First-principles data

Crystal	Space group	Case	Method	Remark	Result	experimental value
zircon-type VYO4(110)	-	thickness t = 10.1 Å	HSE06 hybrid DFT	-	E_vac − E_VBM 8.61 eV	-
In2SbCl	P-6m2	isolated sheet, 1 layer thick	HSE06 hybrid DFT	-	calculated minimum vertical band gap 1.715 eV	-
Sc2InAlGaN5	C2/m	-	SevenNet-l3i5 (machine-learned potential)	-	shear modulus (VRH average) 85.14 GPa; isotropic Young's modulus in the Voigt–Reuss–Hill (VRH) scheme 223.7 GPa; highest phonon frequency at q = 0 for the cell used in the calculation 682.3 1/cm; excess enthalpy over a mechanical mixture of R-3m Sc2InAl2N5 and R-3m Sc2InGa2N5 3.484 meV per atom; ν_VRH 0.314; longitudinal wave speed cL in a polycrystal 7.445 km/s	-
Sn2Au2CuAg	Immm	-	DFT (PBE)	-	ΔHf -0.08 eV per atom	-
Sc2YLaO6(010)	Cm	thickness t = 3.5 Å	SevenNet-l3i5 (machine-learned potential)	-	specific surface energy 0.94 J/m^2	-
NiPdGe2	Pmn21	-	r2SCAN meta-GGA	-	calculated band gap 0.00 eV	-
NiPdSi	P-62m	-	DFT-LDA	-	cell length a 6.031 Å; c-axis lattice parameter 3.425 Å	-
normal spinel Al2NiO4	-	substitutional antimony impurity at the nickel site (SbNi), 1 in every 4 substituted	DFT (PBEsol)	-	average bond length at the dopant site (4 nearest neighbors) 2.100 Å; change in average atomic volume 4.871 %	-
9R Li	-	substitutional gold (AuLi) (site 1 of 2), 1 in every 48 substituted	DFT (PBEsol)	-	substitution energy E_sub -1.36 eV	-
MoW4(110)	C2/m	thickness t = 4.2 Å	DFT (PBE)	-	workfunction 4.44 eV	-
rosiaite (PbSb2O6)	-	-	DFT (PBE)	-	calculated maximum gap around the Fermi energy 1.937 eV; calculated ε(lowest unoccupied) − ε(highest occupied) 1.937 eV	optical gap 3.54 eV (taking the edge as indirect, at an unstated temperature, by diffuse reflectance, on a powder)
C40 NbSi2	P6222	(0001) surface, 4.4 Å film	DFT (PBE)	-	workfunction 4.35 eV	NbSi2 (P6222): work function 4.2 eV
Ga2TeSe	R3m	isolated sheet, 4 layers thick	HSE06@PBE	doubtful	E_vac − E_VBM 4.49 eV	-
SnTiZr2N4Cl4	Fmm2	isolated sheet, 3 layers thick	PBE+D3(BJ)	doubtful	electron affinity 5.30 eV	-
WBaO4(110)	I41/amd	thickness t = 5.7 Å	r2SCAN meta-GGA	-	calculated minimum vertical band gap 5.131 eV	-
ZrTiN2	R-3m	-	DFT (PBE)	-	cell length a 3.140 Å; c-axis lattice parameter 15.30 Å	-
CoFe3(010)	Cmmm	thickness t = 4.0 Å	DFT (PBEsol)	-	total magnetic moment per atom 2.43 μ_B/atom	-
P-AlTi3C	-	neutral carbon-site vacancy (VC), 35-atom supercell, referenced to the pure elements	DFT (PBEsol)	-	E_form 2.36 eV	-
C	Fd-3m	(110) surface, 13.8 Å film, hydrogen-capped	DFT (PBEsol)	-	E_vac − E_VBM 2.99 eV	-
γ-GaSe	-	isolated sheet, 2 layers thick	PBE+D3(BJ)	-	direction-averaged hole mass mh (harmonic mean) 2.063 m0	-
SnCuAg2	P21/m	-	DFT (PBEsol)	-	atomic volume 16.8 Å3/atom	-
Na3HF2	C2/m	(100) surface, 15.1 Å film	DFT (PBE)	-	electron affinity 0.96 eV	-
V8CaSrNa4O24	P422	-	DFT (PBEsol)	-	ΔHf -2.52 eV per atom	-
TiSiC2(11-20)	P3m1	thickness t = 4.9 Å	HSE03	-	calculated band gap 0.94 eV	-